DFT results

When Sr5As3H (space group No. 193) is calculated with DD-r2SCANH, the computed largest energy gap near the Fermi level is 1.510 eV and the computed E_gap (HOMO-LUMO) is 1.510 eV.
In the lab, TiO2 (Pbcn) shows a band gap of 3.18 eV (powder, nanostructure, valence-loss EELS and UV-VIS diffuse reflectance). When titania-II (space group No. 60) is calculated with DSH, the computed largest energy gap near the Fermi level is 4.932 eV and the computed E_gap (HOMO-LUMO) is 4.932 eV.
As measured, Al2O3 (C2/m) has a band gap of 7.4 eV (θ). When theta-aluminum oxide is calculated with v2-sregTM, the computed largest energy gap near the Fermi level is 4.980 eV and the computed E_gap (HOMO-LUMO) is 4.980 eV.
When the neutral Se vacancy (next to 2 Bi and 1 In) in Bi2InSe4Cl (space group No. 12) (simulation box of 24 atoms) is calculated with HSE06 hybrid DFT (remark: doubtful), the computed largest energy gap near the Fermi level is 1.247 eV and the computed E_gap (HOMO-LUMO) is 1.247 eV.
We ran B3LYP on a neutral Se interstitial in MgCdZn2Se4 (space group No. 25) (simulation box of 32 atoms) and found that its computed largest energy gap near the Fermi level is 2.498 eV and its computed E_gap (HOMO-LUMO) is 2.498 eV.
When Sc5AlN6 (space group No. 164) is calculated with HSE06 hybrid DFT, the computed largest energy gap near the Fermi level is 1.098 eV and the computed E_gap (HOMO-LUMO) is 1.098 eV.
When As at the Se position (site 4 of 8) in Cu4Ga3AlSe8 (space group No. 1) (site fraction 1/16) is calculated with DFT (PBEsol), the computed largest energy gap near the Fermi level is 0.272 eV and the computed E_gap (HOMO-LUMO) is 0.000 eV.
We ran DFT (PBEsol) on a neutral Al-on-As antisite defect in Al4P2AsSb (space group No. 82) (simulation box of 40 atoms) and found that its computed largest energy gap near the Fermi level is 0.315 eV and its computed E_gap (HOMO-LUMO) is 0.203 eV.
When Ga substituting for Cd in Cs3CdH5 (space group I4/mcm) (1 in 4) is calculated with HSE06 hybrid DFT, the computed largest energy gap near the Fermi level is 3.367 eV and the computed E_gap (HOMO-LUMO) is 0.000 eV.
We ran DFT (PBEsol) on S at the N position in Al3BNP3 (space group No. 8) (16.7% S substitution) and found that its computed largest energy gap near the Fermi level is 0.236 eV and its computed E_gap (HOMO-LUMO) is 0.000 eV.
We ran DFT (PBEsol) on the neutral Mg vacancy (4-fold site) in inverse spinel magnesium orthotitanate (space group No. 74) (simulation box of 28 atoms) and found that its computed largest energy gap near the Fermi level is 2.015 eV and its computed E_gap (HOMO-LUMO) is 0.000 eV.
When H at the O position (6-fold site) in BaMgO2 (space group No. 129) (site fraction 1/16) is calculated with HSE06 hybrid DFT, the computed largest energy gap near the Fermi level is 3.725 eV and the computed E_gap (HOMO-LUMO) is 0.000 eV.
When O substituting for F (4-fold site) in Na2ScAgF6 (space group R3) (1 in 24) is calculated with DFT (PBEsol) (remark: doubtful), the computed largest energy gap near the Fermi level is 2.759 eV.
When As at the Sn position (site 1 of 2) in ordered Sn0.375Si0.625 (space group No. 121) (site fraction 1/15) is calculated with r2SCAN meta-GGA, the computed largest energy gap near the Fermi level is 0.709 eV and the computed E_gap (HOMO-LUMO) is 0.000 eV.
As measured, undoped SiO2 (phase not stated) has a band gap of 9.0 eV (300 K). When vanadium at the Si position in low cristobalite (silicon dioxide) (site fraction 1/8) is calculated with HSE06 hybrid DFT, the computed largest energy gap near the Fermi level is 3.016 eV, the computed E_gap (HOMO-LUMO) is 3.016 eV, the total spin magnetic moment of the cell is 1 μ_B and the maximum site-projected spin moment is 0.796 μ_B.
Experiment gives Sc2O3 (Ia-3) a band gap of 6.0 eV (approximate). When B-type scandia is calculated with HSE06 hybrid DFT, the computed largest energy gap near the Fermi level is 5.209 eV and the computed E_gap (HOMO-LUMO) is 5.209 eV.
When undoped Li2ZnGeS4 (β, monoclinic, Pc) is measured, the band gap is 3.49 eV. When Bi at the Ge position in Li2ZnGeS4 (space group No. 7) (site fraction 1/4) is calculated with DD-RSH-CAM, the computed largest energy gap near the Fermi level is 1.784 eV, the computed E_gap (HOMO-LUMO) is 1.678 eV, the total spin magnetic moment of the cell is 1 μ_B and the maximum site-projected spin moment is 0.167 μ_B.
When La2Y2Lu2O9 (space group No. 164) is calculated with SCAN+rVV10, the computed largest energy gap near the Fermi level is 4.287 eV and the computed E_gap (HOMO-LUMO) is 4.287 eV.
When Hf at the Y position (site 2 of 2) in Y2ZnO4 (space group No. 12) (site fraction 1/8) is calculated with DFT (PBEsol), the computed largest energy gap near the Fermi level is 1.671 eV and the computed E_gap (HOMO-LUMO) is 0.000 eV.
When a neutral S-on-Se antisite defect (next to 3 Mo) in WMo3S4Se4 (space group No. 187) (simulation box of 36 atoms) is calculated with HSE06+D3(BJ), the computed largest energy gap near the Fermi level is 1.163 eV and the computed E_gap (HOMO-LUMO) is 1.163 eV.
In the lab, Ba2ScSbO6 (Fm-3m) shows a band gap of 4.2 eV (powder, diffuse reflectance). When double perovskite Ba2ScSbO6 is calculated with DFT (PBEsol), the computed largest energy gap near the Fermi level is 3.545 eV and the computed E_gap (HOMO-LUMO) is 3.545 eV.
We ran PBEsol0 on ScPb2BiO6 (space group No. 14) and found that its computed largest energy gap near the Fermi level is 2.996 eV and its computed E_gap (HOMO-LUMO) is 2.996 eV.
We ran MS-B86bl on Au substituting for Mg (site 1 of 2) in Mg2Cd6S3Se5 (space group Cm) (1 in 4) (remark: doubtful: the moment doesn't fit the electron count, so bands are partly filled on this k-mesh) and found that its computed largest energy gap near the Fermi level is 0.941 eV and its computed E_gap (HOMO-LUMO) is 0.000 eV.
We ran r2SCAN meta-GGA on a neutral Hf interstitial in TlCuHfSe3 (space group No. 63) (simulation box of 36 atoms) and found that its computed largest energy gap near the Fermi level is 0.672 eV and its computed E_gap (HOMO-LUMO) is 0.000 eV.